{"formula": "PbTi2O5", "sg": "Pmmn, No. 59", "case": "at 4.5 GPa", "xc": "evGW0@PBEsol", "theoretical smallest direct gap [eV]": 4.393}
{"formula": "Cd4Hg2S4TeSe", "sg": "P1", "case": "+4.5% biaxial strain in the (001) plane", "xc": "r²SCAN", "theoretical smallest direct gap [eV]": 0.349}
{"formula": "ZnPb3S3Se", "sg": "R3m, No. 160", "xc": "HSE06", "theoretical smallest direct gap [eV]": 0.911}
{"formula": "AuCoSe2", "sg": "P6_3/mmc, No. 194", "case": "with the lattice vectors of AuCoS2", "xc": "HSE06", "remark": "doubtful", "theoretical smallest direct gap [eV]": 1.908}
{"formula": "NaCaCdInBr6", "sg": "R3", "xc": "r2SCAN+SOC", "theoretical smallest direct gap [eV]": 3.090}
{"formula": "ordered Mg0.25Zn0.75O", "sg": "P-43m, No. 215", "case": "at 4 GPa", "expt.": "Mg0.25Zn0.75O (alloy, wurtzite, P63mc): band gap 3.8 eV (film, 300 K, optical absorption)", "xc": "r²SCAN", "theoretical smallest direct gap [eV]": 1.887}
{"formula": "Sr3W2O9", "sg": "R-3m", "case": "on the lattice of Ba3W2O9", "xc": "PBEsol+D3(BJ)", "theoretical smallest direct gap [eV]": 2.501}
{"formula": "ordered HgSe0.25Te0.75", "sg": "P3m1, No. 156", "xc": "revPBE0", "theoretical smallest direct gap [eV]": 0.486}
{"formula": "Mg2Sb2O7", "sg": "C2/m, No. 12", "xc": "r²SCAN", "theoretical smallest direct gap [eV]": 3.263}
{"formula": "CaO", "case": "(111) biaxial strain, ε = -0.8%", "expt.": "unstrained CaO (NaCl type, Fm-3m): smallest direct gap 6.88 eV (single crystal, 2 K, direct gap at X point)", "xc": "N12", "theoretical smallest direct gap [eV]": 3.999}
{"formula": "CaPtSe6", "sg": "P-1", "case": "on the lattice of BaPtSe6", "xc": "HSEsol", "theoretical smallest direct gap [eV]": 1.509}
{"formula": "In2Ga3As3P2", "sg": "R3m", "xc": "HSE06", "theoretical smallest direct gap [eV]": 0.814, "orientationally averaged effective hole mass (harmonic average) [mₑ]": 0.171}